DFT results

Compound & Symmetry & Case & Functional & Remark & Result & experimental value \\
\hline
Hf3 Mo2 Pd1 & Cmmm & (0 1 0) surface, 20.6 Å film & LDA (VWN) & - & calculated band gap 0.00 eV & - \\
B1 N1 Zr2 & Cmcm & (0 0 1) surface, 6.4 Å film & HSE & - & WF 3.32 eV & - \\
Ga2 Rh1 Sc4 Zn1 & R$\bar{3}$m & neutral Ga antisite on the Rh site (Ga$_{\mathrm{Rh}}$), 32-atom cell & HSE & - & D(E) averaged from about 0.4 eV below to about 0.4 eV above E$_F$ 0.365 states/eV per atom & - \\
BaPb4Se5 & Immm & - & PET-OMat-S (machine-learned potential) & - & minimum optical phonon frequency ω$_{min}$ at the Γ point (imaginary modes negative) -27.12 cm^-1 & - \\
Se1 Te2 & P6$_3$mc & sheet, 4 layers & r2SCAN+D3(BJ) & doubtful & ionisation energy 5.85 eV & - \\
Ag5 Mg4 Zr1 & P4/mmm & - & GGA-PBEsol & - & D(E) averaged from about 0.2 eV below to about 0.2 eV above E$_F$ 0.457 states/eV per atom; shear modulus (VRH average) 23.08 GPa; Young's modulus (Voigt–Reuss–Hill average) 63.11 GPa; elastic modulus C$_{11}$ 85.32 GPa; elastic modulus C$_{12}$ 75.38 GPa; elastic modulus C$_{13}$ 75.98 GPa & - \\
Ag2 Al2 Se3 Te1 & C2 & - & mBJ & - & calculated largest gap near E$_F$ 2.209 eV; calculated E$_{gap}$ (HOMO-LUMO) 2.209 eV & - \\
Al2 Co3 Nb1 & P4/mmm & (1 1 0) surface, 7.8 Å film & GGA-PBEsol & - & calculated band gap 0.00 eV & - \\
Co2 Cu2 Ni3 & I4mm & - & r²SCAN & - & D(E) averaged from about 0.2 eV below to about 0.2 eV above E$_F$ 0.708 states/eV per atom; spin polarization near the Fermi level -60.68 %; largest on-site spin moment 1.982 μ_B & - \\
Ca2 Ga3 Ni2 & C2/m & (1 0 0) surface, 13.4 Å film & GGA-PBEsol & - & E$_{surf}$ 1.10 J/m² & - \\
molybdenum ditelluride & P6$_3$mc & sheet, 2 layers & HSE & - & calculated lowest direct band-gap energy E$_{dir}$ 1.493 eV & bulk MoTe2 (P63/mmc): smallest direct gap 1.03 eV (room-temperature photoluminescence) \\
Ca2 La1 Se3 & P$\bar{3}$m1 & neutral B at an interstitial site (B$_{\mathrm{i}}$), 24-atom cell & r2SCAN+D3(BJ) & - & D(E) averaged from about 0.4 eV below to about 0.4 eV above E$_F$ 0.213 states/eV per atom & - \\
Cr1 Mn1 O6 Y2 & P2$_1$/c & (0 1 0) surface, 8.5 Å film & r²SCAN & not the ground state & largest on-site spin moment 3.370 μ_B & - \\
Cr1 Mo2 W6 & Immm & - & GGA-PBEsol & - & calculated band gap 0.00 eV & - \\
Ba3 In2 O9 W1 & P$\bar{3}$m1 & neutral In antisite on the Ba site (In$_{\mathrm{Ba}}$) (site 2 of 2), 45-atom cell & MGGAC & - & net spin magnetization integrated over the cell 0.997 μ_B; largest on-site spin moment 0.537 μ_B & - \\
Rb4KF5 & I4/mmm & (100) surface, 5.9 Å film & r²SCAN & - & electron affinity (EA) 0.59 eV & - \\